First-principles data

crystal & space group & case & lab value & theory & remark & result \\
\hline
monoclinic WPtS$_{2}$Te$_{2}$ & Cm, no. 8 & - & - & PET-MAD-S 1.6 (machine-learned potential) & without LO-TO splitting & maximum zone-center phonon frequency (no LO-TO splitting) 395 cm^-1 \\
orthorhombic Ti$_{3}$CN$_{2}$ & Immm, no. 71 & +2.4% equibiaxial strain in (010) & - & r2SCAN & - & lattice parameter a 3.090 angstrom; b lattice parameter 4.219 angstrom; lattice constant c 9.295 angstrom; ρ$_{calc}$ 5.032 g/cc; mean nearest-neighbor separation 2.110 angstrom; distance from carbon to the closest atom in its first coordination shell 2.110 angstrom \\
orthorhombic IrWO$_{5}$ & Amm2, no. 38 & -2% uniaxial strain parallel to [010] & - & PBEsol & - & calculated band gap E$_{g}$ 0.00 eV \\
Zr2SiGeO8 & Pmmm & -1.5% biaxial strain in the (010) plane, other dimensions held & - & PBEsol & - & harmonic average of the effective mass of holes over crystal directions 2.305 mₑ; ΔE vs. the undeformed cell 9.827 meV per atom; mean in-plane stress (negative in compression) -9.836 GPa \\
monoclinic Ag$_{3}$Cu$_{3}$Sn$_{2}$ & Pm, no. 6 & - & - & PBE+D3(BJ) & doubtful: it includes the strain energy of another functional's geometry & ΔH$_{f}$ 0.08 eV per atom \\
RbPbI3 & Pm-3m & at 2 GPa & - & HSE06 & - & calculated band gap E$_{g}$ 0.99 eV \\
tetragonal ordered PbHf$_{0.5}$Zr$_{0.5}$O$_{3}$ & P4/mmm, no. 123 & - & - & MACE-MPA-0+D3(BJ) (machine-learned potential) & without LO-TO splitting & maximum zone-center phonon frequency (no LO-TO splitting) 759 cm^-1 \\
orthorhombic PdSn & Pnma, no. 62 & -2% equibiaxial strain in (100) & - & PBEsol & doubtful & ΔE vs. the undeformed cell 6.016 meV per atom \\
orthorhombic CrMoN$_{2}$ & Pmm2, no. 25 & - & - & PBE & - & cell volume per atom 9.2 A^3/atom \\
cubic TaMnNiAl & F$\bar{4}$3m, no. 216 & at the lattice parameters of TaMnIrAl & - & r2SCAN & - & total magnetic moment per atom 0.23 μ_B/atom \\
trigonal ordered Mg$_{0.1}$Cd$_{0.1}$Zn$_{0.8}$Se & P3m1, no. 156 & +3% equibiaxial strain in (10$\bar{1}$0) & - & r2SCAN & - & lattice constant c 34.37 angstrom; ρ$_{calc}$ 4.913 g/cc; mean nearest-neighbor separation 2.487 angstrom; distance from selenium to the closest atom in its first coordination shell 2.472 angstrom; longest Se bond length in the first coordination shell 2.698 angstrom; out-of-plane strain normal to (10$\bar{1}$0) -2.442 % \\
cubic CsKTeCl$_{6}$ & F$\bar{4}$3m, no. 216 & +1% uniaxial strain parallel to [110] & - & PBE & doubtful & harmonic average of the effective mass of holes over crystal directions 2.394 mₑ \\
trigonal Cd$_{5}$MgS$_{5}$Se & P3m1, no. 156 & - & - & LAK & - & CBM effective mass 0.20 mₑ \\
tetragonal Ba$_{2}$ScTaO$_{6}$ & P4/mmm, no. 123 & - & Ba2ScTaO6 (Fm-3m): band gap 4.66 eV (powder, diffuse reflectance) & GW (G₀W₀@PBEsol) & - & calculated band gap E$_{g}$ 2.56 eV \\
GeSiO4 & P321 & at 9 GPa & - & r2SCAN & - & cell volume per atom 14.4 A^3/atom \\
orthorhombic CoNi$_{3}$Si$_{8}$ & Cmmm, no. 65 & +1% equibiaxial strain in (001) & - & GFN1-xTB (tight binding) & - & ΔE vs. the undeformed cell 1.242 meV per atom; mean in-plane stress (negative in compression) 1.389 GPa \\
Sn2S3Se & P3m1 & +1% biaxial strain in the (0001) plane & - & SevenNet-0+D3(BJ) (machine-learned potential) & - & cell volume per atom 22.8 A^3/atom \\
Pt3CuAl4 & R3 & - & - & PBE & - & cell volume per atom 14.7 A^3/atom \\
CaCdSn2 & P4/mmm & +1.2% biaxial strain in the (001) plane & - & PET-OMat-S (machine-learned potential) & - & cell volume per atom 26.6 A^3/atom \\
CuPt-ordered Ga$_{0.5}$Al$_{0.5}$As & - & +3% uniaxial strain parallel to [1$\bar{1}$00] & - & PBE+D3(BJ) & - & cell volume per atom 23.2 A^3/atom \\
hexagonal InGaO$_{3}$ & P6$_{3}$/mmc, no. 194 & - & volume 11.42 Å³/atom (diffraction) & PBEsol & - & cell volume per atom 11.5 A^3/atom \\
Tm3V2Ga6 & Pmmn & - & - & PBE & - & cell volume per atom 18.9 A^3/atom \\
PrAu2Al2 & P4/nmm & +1.5% biaxial strain in the (110) plane & - & SevenNet-l3i5 (machine-learned potential) & - & cell volume per atom 21.0 A^3/atom \\
tetragonal YTiGe & P4/nmm, no. 129 & - & a = 4.034, c = 7.6 Å (powder X-ray diffraction) & PBEsol & - & lattice parameter a 4.011 angstrom; lattice constant c 7.584 angstrom; ρ$_{calc}$ 5.699 g/cc; mean nearest-neighbor separation 2.796 angstrom; distance from germanium to the closest atom in its first coordination shell 2.727 angstrom; longest Ge bond length in the first coordination shell 3.132 angstrom \\